Simulation summary

crystal & space group & case & method & remark & calculated minimum direct band gap [eV] & expt. \\
\hline
ordered Zn0.5Cd0.5Ga0.5Al1.5O4 & No. 160 & under biaxial strain of +1.5% in the (0001) plane, other dimensions fixed & HSE06@PBE & - & 4.393 & - \\
wurtzite InN & No. 186 & - & r2SCAN & doubtful: the gap is so narrow that the bands may be crossed or inverted & 0.088 & band gap = 0.7 eV (approximate) \\
MoSSe & P-3m1 & - & HSE06 & - & 2.140 & - \\
LiNa2CuTe2 & P-6m2 & - & HSEsol & - & 1.816 & - \\
YScInN3 & No. 156 & sheared by +4.5% between the [11-20] and [1-100] axes & GW (G₀W₀@PBE) & - & 2.637 & - \\
Cs2SnBr6 & No. 225 & with the lattice vectors of Cs2SnI6 & HSEsol & - & 2.781 & - \\
cubic perovskite SrHfO3 & - & - & vdW-DF-cx & - & 3.984 & SrHfO3 (Pnma): band gap = 6.1 eV (film, spectroscopic ellipsometry) \\
pyrite-type CdSe2 & - & - & PBE0@PBE & - & 2.232 & - \\
MgCdSn2O6 & R3 & +0.75% biaxial strain in the (10-10) plane & PBEsol+D3 & - & 1.701 & - \\
Li2BaMgP2O8 & No. 164 & - & HSE06@PBE & - & 6.766 & - \\
ordered Mg0.25Zn0.75O & No. 25 & biaxially strained by +1.5% in the (001) plane & GW (G₀W₀@PBEsol) & - & 2.344 & Mg0.25Zn0.75O (alloy, P63mc): band gap = 3.83 eV (film, optical absorption) \\
ordered Ge0.5Si0.5O2 & No. 216 & with the lattice vectors of SnSiO4 & HSE06@PBE & - & 3.640 & - \\
Zr2PtS2Se4 & No. 156 & - & r²SCAN+rVV10 & - & 0.914 & - \\
ordered Zr0.5Ti0.5SSe & - & nanosheet & PBE & doubtful: the gap is so narrow that the bands may be crossed or inverted & 0.123 & - \\
SrSc2PbO6 & No. 155 & - & PW91 & - & 0.492 & - \\
CsCl-type TlCl & - & - & LDA & - & 1.559 & smallest direct gap = 3.41 eV (CsCl structure, 4.2 K, X6+ to X6-) \\
Sr2CaF6 & Immm & at 15 GPa & HSE06 & - & 10.14 & - \\
M'-YTaO4 & - & initial symmetry P2/c & HSE06@PBE & - & 6.372 & YTaO4 (C2/c): band gap = 5.0 eV (transmittance) \\
t-ZrO2 & - & biaxially strained by -2.4% in the (110) plane & GW (G₀W₀@PBE) & - & 5.400 & ZrO2 (tetragonal, P42/nmc): smallest direct gap = 5.87 eV (film, nanostructure, 5 nm layers in Al2O3 nanolaminate, Al2O3 absorption subtracted, optical transmission and reflection) \\
HfF2Cl2 & No. 65 & - & PBE+D3(BJ) & - & 3.264 & - \\
SnGeO3 & No. 12 & biaxially strained by -1.5% in the (001) plane & r²SCAN+rVV10 & - & 1.069 & - \\
ordered HfSn0.5Si0.5O4 & No. 119 & biaxially strained by -3% in the (110) plane & HSE06@PBE & - & 5.658 & - \\
Sc6AlN7 & No. 166 & - & PBEsol & doubtful: the gap is so narrow that the bands may be crossed or inverted & 1.061 & - \\
Sr2GaTaO6 & No. 87 & - & HSE06@PBE & - & 6.022 & - \\
InAlSb2 & P-4m2 & - & PBE & - & 0.256 & - \\
ordered In0.5Ga0.25Al0.25N & No. 156 & - & HSE06@PBE & - & 1.514 & - \\
BaSrZrGeO6 & No. 216 & - & PBE0@PBE & - & 6.836 & - \\
ordered ZnSn0.5Ge0.5O3 & No. 146 & - & HSE06@PBE & - & 3.245 & - \\
ordered Ge0.5Si2.5N4 & No. 6 & - & LDA & - & 4.197 & - \\
SrCaZr2O6 & P4/mmm & - & PBEsol & - & 3.565 & - \\
Na2PtH6 & No. 225 & - & GW (G₀W₀@PBE) & - & 6.613 & - \\
Ge3Sn3N8 & Pm & - & PBE0@PBE & - & 2.679 & - \\